Crystal	Symmetry	Case	Theory	Remark	Result	experiment
GaAl5N5Sb	R3	-	r²SCAN	without LO-TO splitting	top zone-centre optical mode 696 cm^-1	-
ordered LiTlS0.5Te0.5Se	P1	-	HSE	-	mass per unit volume 5.529 g/cm³; average nearest-neighbor distance 2.542 angstrom; a-axis lattice constant 5.985 angstrom; b-axis length 6.152 angstrom; c-axis length 7.361 angstrom; average nearest-neighbor distance around Te (CN = 4) 2.787 angstrom	-
Ag5Sn	R32	-	HSE12s	-	atomic volume 18.7 Å³ per atom	-
NaSrInF6	P312	-	PET-MAD-S 1.6 (machine-learned potential)	-	bulk modulus B0 53 GPa	-
Nb3GaC2	P63/mmc	-	GGA-PBEsol	-	lowest optical phonon frequency at Γ (imaginary shown as negative) 63.94 cm^-1; phonon resistivity ρph perpendicular to c at T = 300 K 41.35 μΩ cm; phonon resistivity ρph parallel to c at T = 300 K 80.26 μΩ cm; electron-phonon coupling constant λ 0.439; electronic mean free path at T = 300 K 5.667 nm	-
SrLaO4	Cm	+2.25% isotropic strain within the (100) plane	GGA-PBEsol	doubtful: the average over energy may be far from the value at the Fermi level itself, and can even change the other way	density of states N(E) averaged over approximately EF ± 0.2 eV 1.089 states/eV per atom	-
tin(IV) sulfide (SnS2)	Pna21	-	GGA-PBEsol	-	lowest optical phonon frequency at Γ (imaginary shown as negative) 40.52 cm^-1; average high-frequency dielectric constant 6.106; zero-frequency electronic refractive index (directional average) 2.471	SnS2 (CdI2 type, P-3m1): refractive index = 2.72 (single crystal, at 2100 nm, in the basal plane, 300 K, reflectivity); SnS2 (P-3m1): electronic permittivity = 7.6 (in the basal plane, infrared reflectivity)
La2SbSe	R-3m	-	vdW-DF3-opt1	doubtful: it includes the strain energy of another functional's geometry	heat of formation -1.66 eV atom⁻¹	-
Hf3ZrC2N2	P4mm	-	GGA-PBEsol	-	phonon resistivity ρph perpendicular to c at T = 300 K 9.851 μΩ cm; phonon resistivity ρph parallel to c at T = 300 K 26.77 μΩ cm; electron-phonon coupling constant λ 0.354; electronic mean free path at T = 300 K 12.19 nm	-
Ta2CTe2	R-3m	-	r²SCAN	-	theoretical band-gap energy 0.00 eV	-
Pb5C4Ge	Cm	-	DFT-LDA	-	theoretical band-gap energy 0.00 eV	-
rhenium (Re)	Pm-3n	-	GGA-PBEsol	-	atomic volume 14.8 Å³ per atom	Re (P63/mmc): volume = 14.71 Å³/atom (diffraction)
Zr2PdAg3In2	P-4m2	-	GGA-PBEsol	without LO-TO splitting	top zone-centre optical mode 197 cm^-1	-
Y3Ga	Pm-3m	-	GGA-PBEsol	-	theoretical band-gap energy 0.00 eV	-
VSTe	R-3m	-	rev-vdW-DF2	doubtful	net magnetization 0.35 Bohr magnetons per atom	-
Sr2Sc2Si2O	I4/mmm	-	GGA-PBEsol	without LO-TO splitting	top zone-centre optical mode 412 cm^-1	-